When Sb3Ga2PAs4 in Imm2 is calculated with optPBE-vdW, the volume is 29 Å3/atom. We ran evGW0@r2SCAN on Be₃Hg₂Se₃Te₂ in Cm and found that its calculated electronic band gap is 1.4 eV. We ran DFT (r2SCAN) on WRh₃ in P6₃/mmc (remark: without LO-TO splitting) and found that its ω_max(Γ) is 251 1/cm. When MgCd2ZnSe4 in Pm is calculated with PET-MAD-S 1.6 (machine-learned potential), the GH is 18.41 GPa, the modulus of elasticity (Hill average) is 49.25 GPa, the Poisson's ratio (Voigt–Reuss–Hill average) is 0.338, the longitudinal wave speed cL in a polycrystal is 3.907 km/s, the transverse sound velocity vt of the polycrystalline aggregate is 1.935 km/s and the θD^el is 216.6 K. When CsF₂ in I4/mmm (applied [110]–[001] shear of +1.8%) is calculated with DFT (r2SCAN), the density of states N(E) averaged over approximately EF ± 0.2 eV is 0.595 states/eV per atom, the Fermi velocity averaged over the Fermi surface is 3.920 10⁵ m/s, the strain-induced change in total energy is 0.200 meV/atom and the shearing stress (τ) is 0.166 GPa. We ran DFT-PBEsol on Pb₂HgSnSe₄ in R-3m (remark: doubtful: the gap is so narrow that the bands may be crossed or inverted) and found that its calculated direct band gap is 0.103 eV. When RbLiSnCl₆ in P312 (under 1 GPa) is calculated with PET-OMat-S (machine-learned potential), the volume is 29 Å3/atom. When CaAuInGa in C2/m is calculated with DFT-PBEsol, the bulk modulus is 70 GPa. When NaLiBe2As2 in P-3m1 is calculated with PET-OMAD-S (machine-learned potential), the lowest Γ-point phonon frequency excluding acoustic modes (imaginary reported as negative) is 80.34 1/cm, the isotropic average of the lattice thermal conductivity tensor at 300 K is 5.378 W/(m K), the in-plane (⊥ c) lattice thermal conductivity at 300 K is 7.407 W/(m K), the lattice contribution to the c-axis thermal conductivity at 300 K is 1.321 W/(m K) and the direction-averaged lattice contribution to the thermal conductivity at 300 K with every element isotopically pure is 5.384 W/(m K). When titanium trisulphide in Cmcm is calculated with HSE06+D3(BJ), the calculated direct band gap is 0.927 eV. In the lab, TiS3 (P21/m) shows a band gap of 0.9 eV (77 K, photocurrent spectroscopy). We ran rev-vdW-DF2 on TiAgAu in I4mm and found that its density of states N(E) averaged over approximately EF ± 0.2 eV is 0.611 states/eV per atom, its Fermi velocity averaged over the Fermi surface is 2.180 10⁵ m/s, its spin polarization P close to the Fermi level is 29.50 % and its largest local spin magnetic moment μ_spin is 0.301 Bohr magnetons. When RaCd₂Sb₂ in P-3m1 is calculated with DFT-PBEsol (remark: without LO-TO splitting), the ω_max(Γ) is 136 1/cm. We ran DFT (r2SCAN) on Sr2Rh2GeSi in P4mm and found that its ρλ product along [001] is 18.25 10⁻¹⁶ Ω m². When spinel CdIn2O4 in Fd-3m (+1.2% biaxial strain in the (111) plane) is calculated with hybrid DFT (HSE06) (remark: without LO-TO splitting), the ω_max(Γ) is 599 1/cm. We ran SevenNet-l3i5 (machine-learned potential) on La2OSeF2 in R-3m and found that its volume is 19 Å3/atom. When Nb₃Mo₂Rh in P4/mmm is calculated with DFT (r2SCAN), the density of states N(E) averaged over approximately EF ± 0.4 eV is 0.662 states/eV per atom and the max. Γ phonon freq. (computed cell) is 261.4 1/cm. We ran DFT (r2SCAN) on Li2PbF6 in P-31m and found that its volume is 11 Å3/atom. We ran DFT-PBEsol on Li₂SnGeSe₃S in Cm (ε_biax = -1.6% in the (100) plane) and found that its strain-induced change in total energy is 2.712 meV/atom and its direction-averaged in-plane stress σip (positive for tension) is -1.143 GPa. We ran DFT-PBEsol on SrCu3Zn2 in P6/mmm and found that its E_f is -0.1 eV atom⁻¹. When trisilver phosphate in P-3m1 (under uniaxial strain of +0.5% in the [11-20] direction) is calculated with hybrid DFT (HSE06), the average strain perpendicular to the loading direction is -0.242 %. We ran SevenNet-l3i5 (machine-learned potential) on TiNb3Co4Ni2Al2 in Cm and found that its E_f is -0.3 eV atom⁻¹. We ran DFT (r2SCAN) on MoVC in I-42d and found that its theoretical density is 7.399 g/cc, its nearest-neighbor distance averaged over all atoms is 2.026 Å, its cell parameter a is 6.917 Å, its c-axis lattice parameter is 5.963 Å and its mean distance d_avg of the 3 nearest atoms from the Mo site is 2.086 Å. When V₅Fe in P4/mmm is calculated with hybrid DFT (HSE06), the lowest Γ-point phonon frequency excluding acoustic modes (imaginary reported as negative) is 103.7 1/cm. We ran DFT (r2SCAN) on LiZn₂AlSe₄ in I-4 and found that its E_f is -1.0 eV atom⁻¹. When ZnO in I4/m is calculated with PET-OMAD-S (machine-learned potential), the isotropic average of the lattice thermal conductivity tensor at 300 K is 10.69 W/(m K), the in-plane (⊥ c) lattice thermal conductivity at 300 K is 9.244 W/(m K), the lattice contribution to the c-axis thermal conductivity at 300 K is 13.57 W/(m K) and the direction-averaged lattice contribution to the thermal conductivity at 300 K with every element isotopically pure is 11.05 W/(m K). As measured, ZnO (P63mc) has a thermal conductivity of 60 W/(m K) (ceramic, 298 K, 0.5% porosity) and a thermal conductivity of 54 W/(m K) (single crystal, along c, 300 K). As measured, ZnO (wurtzite, P63mc) has a thermal conductivity of 60 W/(m K) (in the basal plane). We ran PET-OMat-S (machine-learned potential) on ScNiAl in P6₃/mmc and found that its E_f is -0.6 eV atom⁻¹. We ran LDA (VWN) on InAl₃N₃Sb in P3m1 and found that its density of states N(E) averaged over approximately EF ± 0.2 eV is 0.137 states/eV per atom. We ran DFT (r2SCAN) on AlN in Fm-3m and found that its bulk modulus is 279 GPa. In experiments on it, the bulk modulus is 295 GPa (powder, diamond anvil cell equation of state). When SrNiAgZn2 in Cmcm is calculated with DFT-PBEsol, the E_f is -0.2 eV atom⁻¹. We ran DFT-PBEsol on magnesium boronitride in P4/mmm (ε_biax = -2% in the (001) plane) and found that its lowest Γ-point phonon frequency excluding acoustic modes (imaginary reported as negative) is 144.3 1/cm, its isotropic average of the lattice thermal conductivity tensor at 300 K is 22.29 W/(m K), its in-plane (⊥ c) lattice thermal conductivity at 300 K is 26.04 W/(m K) and its direction-averaged lattice contribution to the thermal conductivity at 300 K with every element isotopically pure is 23.07 W/(m K). We ran DFT (r2SCAN) on Cr₃Al in Pm-3n (constrained to the Cr₃Si lattice) and found that its calculated electronic band gap is 0.0 eV. We ran rev-vdW-DF2 on Ca₂SCl₂ in P-3m1 and found that its C13 is 15.12 GPa, its C33 is 27.42 GPa, its C44 is 11.45 GPa and its Poisson's ratio (Voigt–Reuss–Hill average) is 0.253.